Computed values

Sn4HgSeTe4 (I4mm)
functional: HSE06
energy of formation: -0.25 eV/atom

LaFeO3 (P4/mbm)
functional: HSE06
remark: doubtful: it includes the strain energy of another functional's geometry
energy of formation: -2.65 eV/atom
experiment: LaFeO3 (Pnma): formation enthalpy = -1351 kJ/mol (compiled experimental thermochemistry)

B5P2AsSb2 (P1), P1 order with 44% unlike pairs
functional: LAK
remark: doubtful: it includes the strain energy of another functional's geometry
energy of formation: 0.02 eV/atom

Mo2STe3 (Pm)
functional: vdW-DF
remark: doubtful: it includes the strain energy of another functional's geometry
energy of formation: -0.30 eV/atom

Ag6PO5Br (F-43m)
functional: vdW-DF
energy of formation: -0.78 eV/atom

Gd2MoO6 (I-42m)
functional: PBEsol
energy of formation: -2.95 eV/atom

Sn2Zr2O (P4/mmm)
functional: SCAN
remark: doubtful: it includes the strain energy of another functional's geometry
energy of formation: -0.91 eV/atom

AgCu2GaTe4 (I-42m)
functional: r²SCAN+D4
remark: doubtful: it includes the strain energy of another functional's geometry
energy of formation: -0.17 eV/atom

ordered LaCd0.5Zn0.5BiO (P-4m2)
functional: HSE06
energy of formation: -1.78 eV/atom

VAu6Cu (P4/mmm)
functional: LDA
remark: doubtful: it includes the strain energy of another functional's geometry
energy of formation: 0.07 eV/atom

Pd4NiAuSn2 (Pmmm)
functional: PBEsol
energy of formation: -0.39 eV/atom

ordered ScTe0.5Se0.5 (Cm)
functional: r²SCAN
energy of formation: -1.49 eV/atom

ScPt2Cd (P4/mmm)
functional: LDA
energy of formation: -0.89 eV/atom

CoAu3Sn4 (P-3m1)
functional: BLYP
remark: doubtful: it includes the strain energy of another functional's geometry
energy of formation: -0.02 eV/atom

ordered In0.5Ga0.5S0.5Te0.5 (R3m)
functional: r²SCAN+rVV10
remark: doubtful: it includes the strain energy of another functional's geometry
energy of formation: -0.56 eV/atom

ordered Cd0.5Hg0.25Zn0.25S (Cm)
functional: MACE-MPA-0 (machine-learned potential)
energy of formation: -0.55 eV/atom